DFT results

* BaCu2GeSe4 (space group I222, orthorhombic), -0.75% (001) biaxial strain: r²SCAN volume 25.9 Å³ per atom
* Ag2Au2SnSb (space group P4mm, tetragonal): r²SCAN volume 20.5 Å³ per atom
* KNaSn2Cl6 (space group R3): PET-MAD-S 1.6 (machine-learned potential) volume 32.3 Å³ per atom
* LaPdNi4 (space group Cmmm, orthorhombic): GGA-PBEsol volume 14.5 Å³ per atom
* Sn2TeSe4S2 (space group C2, monoclinic): rVV10 volume 26.6 Å³ per atom
* Hf3B4 (space group Immm, orthorhombic): HSE volume 11.6 Å³ per atom
* Ga3PAsSb (space group P3m1, trigonal): r2SCAN+SOC volume 23.9 Å³ per atom
* CoNi4Al5 (space group P4/mmm, tetragonal): HSE volume 11.6 Å³ per atom
* MgBeGeSiAs4 (space group I-4): GGA-PBEsol volume 21.5 Å³ per atom
* Cd3SeC3 (space group P-6m2): HISS volume 16.4 Å³ per atom
* Y5B (space group R-3m): HSEsol volume 28.4 Å³ per atom
* ordered Zn0.5Cd0.5Se (space group Cm, monoclinic): LDA+U volume 23.9 Å³ per atom
* SnSi4GeC4 (space group Cm, monoclinic): PET-MAD-S 1.6 (machine-learned potential) volume 13.0 Å³ per atom
* rock salt ZrN, +1.2% uniaxial strain parallel to [001]: GGA-PBEsol volume 11.9 Å³ per atom [measured: unstrained ZrN (Fm-3m): volume 11.99 Å³/atom (diffraction)]
* AgZn2AlS4 (space group I-42m, tetragonal): PET-MAD-S 1.6 (machine-learned potential) volume 20.4 Å³ per atom
* La4S2TeSeH4 (space group C2/m), +2.4% biaxial strain in the (001) plane: mBEEF volume 20.5 Å³ per atom
* ordered Si0.5Sn0.5 (space group Fmmm, orthorhombic), +0.8% (010) biaxial strain: SevenNet-l3i5 (machine-learned potential) volume 29.1 Å³ per atom
* InGa2AlN2As2 (space group Pm, monoclinic), under an applied pressure of 4 GPa: r2SCAN+SOC volume 16.7 Å³ per atom
* Ca2SnPb3Te6 (space group C2): HSE volume 33.7 Å³ per atom
* Sc3Zr (space group P4/mmm, tetragonal): PET-OMat-S (machine-learned potential) volume 24.1 Å³ per atom
* SrLaSi4 (space group I-4m2, tetragonal): PET-MAD-S 1.6 (machine-learned potential) volume 22.1 Å³ per atom
* MgPd2Ga (space group Cmcm): GGA-PBEsol volume 14.8 Å³ per atom
* ordered YSn0.5Ge0.5 (space group Pm, monoclinic): SG4 volume 24.3 Å³ per atom
* TiAu2Al (space group Fm-3m, cubic): GGA-PBEsol volume 16.2 Å³ per atom